DFT results

Within MACE-MPA-0 (machine-learned potential), Sc3MgC (space group Cmmm) is found to have an isotropic shear modulus μ (Hill approximation) of 43.31 GPa, a Young's modulus E in the Hill approximation of 108.4 GPa, a Poisson's ratio (Voigt–Reuss–Hill average) of 0.252, a longitudinal acoustic velocity (polycrystalline average) of 6.703 km s⁻¹, a transverse sound velocity vt of the polycrystalline aggregate of 3.860 km s⁻¹ and a θD^el of 473.6 K.
Within LDA, TiVGe2 (space group Pmm2) is found to have a DOS near EF (about ±0.2 eV) of 0.624 states/eV per atom and a Fermi-surface average of vF of 4.034 10⁵ m/s.
ZrC12 (space group Fm-3m) (lattice parameters set to ZrB12 values) was studied in HSE06, where its calculated band gap Eg equals 0.00 eV.
Within HSE06, VSrSbO6 (space group P-1) (ordered, space group P-1, 67% unlike pairs) (remark: doubtful: it includes the strain energy of another functional's geometry) is found to have an energy per atom referenced to the Cm atomic arrangement of -3.181 meV per atom.
carbon ditelluride (space group Pa-3) was studied in rVV10, where its DOS near EF (about ±0.4 eV) equals 0.541 states/eV per atom and its energy relative to the Ibam phase equals 384.2 meV per atom.
Ga2CdRh2La3 (space group Amm2) (lattice parameters set to La3Rh2InGa2 values) was studied in BEEF-vdW, where its calculated band gap Eg equals 0.00 eV.
Cu3Cr (space group I4/mmm) (lattice parameters set to CrAl3 values) was studied in mBEEF, where its DOS near EF (about ±0.4 eV) equals 0.356 states/eV per atom and its largest local spin magnetic moment μ_spin equals 3.877 μ_B.
Within SOGGA, AuMgCa2N (space group P4/mmm) (lattice parameters set to Ca2MgZnN values) is found to have an incompressibility of 59 GPa.
Au2Cs3I (space group C2/c) was studied in PBEsol (remark: doubtful), where its directionally averaged hole effective mass (harmonic mean) equals 1.210 m0.
Within r2SCAN, ZrCu2Sr2Se5 (space group C2/m) ([010] axis strained uniaxially by -1.5%) (remark: doubtful: the gap is so narrow that the bands may be crossed or inverted) is found to have a calculated band gap Eg of 0.07 eV.
RhTa (space group P21/m) was studied in r2SCAN, where its E_form equals -0.50 eV atom⁻¹.
Lu8AsP3Sb4 (space group I4/mmm) was studied in r2SCAN, where its DOS near EF (about ±0.4 eV) equals 0.102 states/eV per atom.
ordered Cs0.5Rb0.5H (space group P4/mmm) was studied in r2SCAN, where its electron band mass equals 0.41 m0.
FePt2Mn (space group Pmmm) was studied in PET-OMat-S (machine-learned potential) (remark: not the ground state), where its V/N equals 14.4 Å³ per atom.
Within r2SCAN, SnCaC2O6 (space group R-3) (+1.5% (0001) biaxial strain) (remark: doubtful) is found to have an electron band mass of 1.19 m0.
silver bismuth telluride (space group I-42d) was studied in r2SCAN, where its E_form equals -0.07 eV atom⁻¹.
Within PBEsol, Al3Rh2W (space group P4/mmm) is found to have a V/N of 13.8 Å³ per atom.
Within r2SCAN, TiTaSi4 (space group P2/c) (+1.5% (100) biaxial strain, out-of-plane dimension fixed) is found to have a mean nearest-neighbour (NN) spacing of 2.557 Å, a minimum first-shell coordination distance d_min of Ta of 2.605 Å and a maximum first-shell Ta–neighbour separation r_max of 3.293 Å.
Within PBEsol, Pd8NbTi (space group P4/m) is found to have a V/N of 14.8 Å³ per atom.
Within rev-vdW-DF2, SnGeSeTe3 (space group Cmc21) is found to have a DOS near EF (about ±0.4 eV) of 0.419 states/eV per atom.
Within PBEsol, rutile stannic oxide is found to have an elastic tensor component C33 of 402.5 GPa, an elastic tensor component C44 of 89.12 GPa, a Poisson's ratio (Voigt–Reuss–Hill average) of 0.300, a longitudinal acoustic velocity (polycrystalline average) of 6.710 km s⁻¹, a transverse sound velocity vt of the polycrystalline aggregate of 3.585 km s⁻¹ and a θD^el of 517.7 K. Experimentally, SnO2 (P42/mnm) has a C33 of 449.6 GPa (cassiterite (rutile structure), 298 K), a C44 of 103 GPa (single crystal, ultrasonic pulse superposition), a Poisson's ratio of 0.294 (rutile, 298 K, Hill average from single-crystal constants, ultrasonic pulse), a longitudinal speed of sound of 6.95 km/s (cassiterite), a transverse speed of sound of 3.809 km/s (single crystal, Voigt-Reuss-Hill average of ultrasonic elastic constants) and a Debye temperature of 570 K.
MgNi8 (space group I4/mmm) was studied in PBEsol, where its lowest zone-center optical phonon frequency (negative if imaginary) equals 155.8 1/cm.
1T-zirconium diselenide was studied in rev-vdW-DF2, where its isotropic shear modulus μ (Hill approximation) equals 24.18 GPa, its Young's modulus E in the Hill approximation equals 58.45 GPa, its elastic tensor component C11 equals 109.2 GPa, its elastic tensor component C12 equals 22.30 GPa and its elastic tensor component C13 equals 8.67 GPa.
Cd5STe4 (space group Imm2) was studied in PBEsol, where its θD^el equals 168.6 K.
Within MACE-MPA-0 (machine-learned potential), AuSr8N4 (space group R-3m) is found to have a V/N of 28.8 Å³ per atom.
GaHg2NaS4 (space group P1) was studied in optB88-vdW, where its directionally averaged hole effective mass (harmonic mean) equals 0.439 m0.
AuNi5 (space group P4/mmm) was studied in vdW-DF-cx, where its calculated band gap Eg equals 0.00 eV.
NiCoW2Nb4 (space group R-3m) (+1% (0001) biaxial strain) was studied in LDA, where its magnetization M equals 0.08 Bohr magnetons per atom.
Zn4Pb6Se2TeS7 (space group Pm) was studied in PET-OMat-S (machine-learned potential), where its V/N equals 26.5 Å³ per atom.
W2SSe3 (space group P3m1) was studied in r2SCAN+D3(BJ), where its elastic tensor component C33 equals 54.72 GPa, its elastic tensor component C44 equals 17.58 GPa and its Poisson's ratio (Voigt–Reuss–Hill average) equals 0.207.
NiCuRu4 (space group P3m1) was studied in HSE06, where its calculated band gap Eg equals 0.00 eV.
Within PET-MAD-S 1.6 (machine-learned potential), Ga2In3As2Sb3 (space group C2) is found to have an isotropic shear modulus μ (Hill approximation) of 25.91 GPa, a Young's modulus E in the Hill approximation of 66.14 GPa, a Poisson's ratio (Voigt–Reuss–Hill average) of 0.276, a calculated Vickers hardness (empirical relation) of 3.912 GPa, a longitudinal acoustic velocity (polycrystalline average) of 3.879 km s⁻¹ and a transverse sound velocity vt of the polycrystalline aggregate of 2.156 km s⁻¹.